Simulation summary

Task: estimate the DFT-PBE result for ordered Hf0.5Zr0.5Mn2 [P63mc] (spin-restricted).
Answer: volume 14.0 Å³/atom

Q: What does DFT (r2SCAN) give for ordered Mg0.25Zn0.75O [P3m1] (+2% (0001) biaxial strain)?
A: The volume is 12.1 Å³/atom.

Task: estimate the DFT-PBEsol result for ordered Ta0.5Nb0.5As0.5P0.5 [Imm2] (-2.4% (100) biaxial strain).
Answer: volume 15.9 Å³/atom

Q: What does DFT-PBE give for Hf3ZrO8 [P-4m2] (+1% biaxial strain in the (110) plane)?
A: The volume is 11.5 Å³/atom.

Task: estimate the PET-MAD-S 1.6 (machine-learned potential) result for AlInNSb [Cm] (-1% (010) biaxial strain).
Answer: volume 19.8 Å³/atom

Q: What does DFT-PBEsol give for Ag3AsO3 [R3c]?
A: The volume is 13.8 Å³/atom.

Task: estimate the DFT-PBE result for Y2Si3P4O3 [P-421m].
Answer: volume 18.4 Å³/atom

Q: What does WC give for ordered BaZr0.5Ti0.5O3 [Pmm2] (+1% (001) biaxial strain)?
A: The volume is 14.0 Å³/atom.

Task: estimate the PET-OMAD-S (machine-learned potential) result for Tl3AsS3 [R3m].
Answer: volume 25.5 Å³/atom
When it is measured, the volume is 26.41 Å³/atom (diffraction).

Q: What does rev-vdW-DF2 give for ordered Si0.25Ge1.75Mo [Pm] (+0.5% (001) biaxial strain)?
A: The volume is 16.2 Å³/atom.

Q: What does vdW-DF give for beta-manganese(II) pyrovanadate [C2/m]?
A: The volume is 13.2 Å³/atom.
Experimentally, it has a volume of 12.85 Å³/atom (diffraction).

Task: estimate the DFT-PBEsol result for LiCuBi2S6 [R3] (+1.2% biaxial strain in the (0001) plane).
Answer: volume 21.2 Å³/atom

Task: estimate the DFT-PBE result for alpha-hafnium metal.
Answer: volume 22.6 Å³/atom
When it is measured, the volume is 22.38 Å³/atom (diffraction).

Q: What does CHGNet 0.3.0 (machine-learned potential) give for 14H-carborundum (P = 7.5 GPa)?
A: The volume is 10.2 Å³/atom.
In the lab, SiC (P3m1) at ambient pressure shows a volume of 10.35 Å³/atom (diffraction).

Task: estimate the SCAN result for δ-hafnium mononitride (+1.5% (001) biaxial strain).
Answer: volume 11.6 Å³/atom
When unstrained HfN (Fm-3m) is measured, the volume is 11.53 Å³/atom (diffraction).

Task: estimate the PET-MAD-S 1.6 (machine-learned potential) result for BrCsI5RbSn [Imm2].
Answer: volume 42.9 Å³/atom

Q: What does PET-OMat-S+D3(BJ) (machine-learned potential) give for Li4TiO4 (lithium orthotitanate) [Cmcm] (+0.5% strain applied along the [001] axis)?
A: The volume is 9.7 Å³/atom.

Task: estimate the DFT (LDA) result for In5PAs4 [I-4m2].
Answer: volume 27.1 Å³/atom

Q: What does MS2 give for MgGeN2 (magnesium germanium nitride) [P3m1] (-0.75% (0001) biaxial strain)?
A: The volume is 11.9 Å³/atom.

Q: What does DFT (r2SCAN) give for InO3Sc [R32] (-1% (0001) biaxial strain)?
A: The volume is 12.2 Å³/atom.

Q: What does DFT-PBEsol give for delta-titanium mononitride?
A: The volume is 9.3 Å³/atom.
When it is measured, the volume is 9.51 Å³/atom (diffraction).

Q: What does DFT-PBE give for ordered Si0.5Ge2.5Sb4 [Pm]?
A: The volume is 31.7 Å³/atom.

Q: What does PET-OMAD-S (machine-learned potential) give for AlSb (aluminium antimonide) [I-4m2]?
A: The volume is 22.6 Å³/atom.
Experiment gives AlSb (F-43m) a volume of 28.86 Å³/atom (diffraction).

Task: estimate the DFT-PBE result for bcc ruthenium metal.
Answer: volume 14.2 Å³/atom
In the lab, Ru (P63/mmc) shows a volume of 13.55 Å³/atom (diffraction).